Q: What does LDA give for Sn3GeO8 (P2) (+2% uniaxial strain along [010])?
A: The calculated band gap is 1.14 eV.

Task: estimate the HSE06@PBE result for orthorhombic SnLi3C2 (Imm2).
Answer: calculated band gap 0.73 eV

Experiment gives unstrained Pd (Fm-3m) a band gap of 0 eV (a metal, no gap).
Q: What does GGA-PBE give for cubic Pd (Fm-3m) (-3% biaxial strain in the (110) plane, other dimensions held)?
A: The calculated band gap is 0.00 eV.

In experiments on HfSe2 (P-3m1), the band gap is 1.1 eV.
Q: What does AM05 give for 1T-HfSe2?
A: The calculated band gap is 0.21 eV.